r²SCAN gives the (110) surface plane of MnNi2Ga3 (P4/mmm) (d_slab = 5.8 Å) a surface energy of 1.24 J/m².

PBEsol gives neutral Ca on the Zr site (CaZr) in CaZrIr2 (P4/mmm) (32-atom supercell, referenced to the pure elements) a formation energy of 2.23 eV.

vdW-DF2 gives a Cd substitutional on Cu (CdCu) in Cu2O3 (Fdd2) (1 out of 12) (remark: doubtful: it includes the strain energy of another functional's geometry) a substitution energy of -0.29 eV.

r²SCAN predicts that Ca3Ga4Al2 (C2/m) has a lattice constant a of 10.97 Å, a lattice constant b of 4.389 Å and a lattice constant c of 8.646 Å.

SevenNet-l3i5 (machine-learned potential) gives Hf substituting for Ti in TiWAl6 (C2/m) (1 in 6) (remark: doubtful: it relaxed to a cell whose proportions differ from the given one's by over 8%) a substitution energy of 0.10 eV.

LDA gives a 2D slab of Pt3S2Te2Se2 (remark: doubtful: it includes the strain energy of another functional's geometry) an energy of mixing from Pt3S2Se4 and Pt3S2Te4 as such sheets of 5.484 meV/atom.

vdW-DF3-opt2 predicts that Ir2Sn (Pnma) (remark: doubtful: it includes the strain energy of another functional's geometry) has a formation energy of 0.04 eV per atom.

r²SCAN predicts that a B substitutional on Ge (BGe) in Ag2ZnGeSe4 (I-4) (1 out of 5) has a lattice constant a of 5.957 Å, a lattice constant c of 10.88 Å, a mean distance from the doped site to its 4 nearest neighbours of 2.083 Å and a change in volume per atom of -2.792 %.

PBEsol gives SnSi3CGe3 (Amm2) a lattice constant a of 3.647 Å, a lattice constant b of 8.206 Å and a lattice constant c of 9.831 Å.

HSEsol predicts that neutral Ni on the Mn site (NiMn) in Ca3MnNiO6 (R-3c) (calculated in a cell of 44 atoms) (remark: not the ground state) has a calculated widest gap near the Fermi level of 3.131 eV, a calculated gap between filled and empty levels of 3.131 eV, a net spin moment of the cell of 17 μB and a largest spin moment on one atom of 2.716 μB.

PBEsol predicts that K4Au2PBi (Amm2) has a volume of 31.2 Å³ per atom.

LDA predicts that Hg2SiTe4 (I-42m) has a calculated widest gap near the Fermi level of 0.566 eV and a calculated gap between filled and empty levels of 0.566 eV.

MS0 predicts that a 2D slab of ThNAt (P4/nmm) (2-layer) has a mean electron effective mass of 0.54 electron masses.

r2SCAN+D3(BJ) gives a neutral Cs self-interstitial (Cs_i) in Cs2SnCl6 (P-3m1) (calculated in a cell of 27 atoms) a net spin moment of the cell of 1 μB and a largest spin moment on one atom of 0.290 μB.

r²SCAN predicts that a neutral Sc self-interstitial (Sc_i) in Sc7NiCl12 (R-3) (40-atom supercell, referenced to the pure elements) has a formation energy of 1.27 eV.

HISS predicts that a film with its surfaces parallel to the (100) planes of BaAgSb (≈7-Å-thick layer with the outermost Ag substituted by Cu, indices in the ordered crystal's lattice basis) (remark: doubtful: this k-mesh is coarse for a metal) has a work function of 3.50 eV.

r2SCAN+SOC gives the (010) surface plane of BaRu2Ge2 (Fddd) (d_slab = 7.9 Å) (remark: doubtful: it includes the strain energy of another functional's geometry) a surface energy of 1.56 J/m².

HSE06 predicts that a neutral H interstitial defect (H_i) in CaCu2Al (R-3m) (32-atom supercell, referenced to the pure elements) (remark: doubtful: it includes the strain energy of another functional's geometry) has a formation energy of -0.19 eV.

PET-MAD-S 1.6 (machine-learned potential) predicts that RbAgCdSe2 (I-4m2) has a bulk modulus of 26 GPa.

PET-OMAD-S (machine-learned potential) predicts that RuPt8 (I4/mmm) has a volume of 14.8 Å³ per atom.

HSE06 predicts that the neutral Se vacancy (VSe) (site 2 of 6) in YTlP2Se6 (P2_1) (40-atom supercell, referenced to the pure elements) (remark: doubtful: it includes the strain energy of another functional's geometry) has a formation energy of 0.76 eV.

HSE06 predicts that neutral La on the Al site (LaAl) in LaGa3Al (I4mm) (25-atom supercell, referenced to the pure elements) (remark: doubtful: it includes the strain energy of another functional's geometry) has a formation energy of 1.86 eV.

PBEsol gives ScZrRuIr (F-43m) (remark: doubtful) a mean Fermi velocity of 3.566 10⁵ m/s.

HSE06 predicts that a neutral F interstitial defect (F_i) in KCrC4H4O10 (C2/m) (40-atom supercell, referenced to the pure elements) has a formation energy of -0.39 eV.

HSE06 predicts that the (10-10) surface of La2PdAl6 (P-3m1) (5.2 Å film) (remark: doubtful) has a work function of 2.59 eV.

WC gives the (110) surface of Co5Pd (P4/mmm) (7.2 Å film) a net magnetic moment of 1.50 μB per atom.

TM predicts that SnGe5 (Cmc2_1) (remark: doubtful: it includes the strain energy of another functional's geometry) has a formation energy of 0.04 eV per atom.

r²SCAN predicts that Mn2ZrWO8 (Cmmm) (remark: not the ground state) has a volume of 11.5 Å³ per atom.

r²SCAN predicts that the (110) surface plane of SrTl (Pm-3m) (d_slab = 8.5 Å) has a mean distance to the nearest neighbour of 3.505 Å, a distance between the film's outermost nuclei of 5.787 Å and a shortest distance between two atoms of 3.486 Å.

SCAN+rVV10 predicts that the (100) surface plane of Ni3Al (Pmmn) (d_slab = 8.1 Å) has a work function of 5.10 eV.

HSE06 gives Ga2Al3BSb4As2 (Cm) a calculated band gap of 0.80 eV.

r²SCAN predicts that ZnTa2O6 (P42/mnm) has a volume of 11.5 Å³ per atom. Measurements on ZnTa2O6 (Pbcn) find a volume of 11.32 Å³/atom (diffraction).